Simulation summary

In experiments on BaPtSi3 (I4mm), the band gap is 0 eV (a metal, no gap).
Task: estimate the r²SCAN result for BaPtSi<sub>3</sub> (#107).
Answer: calculated E<sub>g</sub> 0.00 eV

Q: What does HSE give for Ag<sub>2</sub>Cu<sub>7</sub>(100) surface (#12) (15.6 Å film)?
A: The calculated E<sub>g</sub> is 0.00 eV.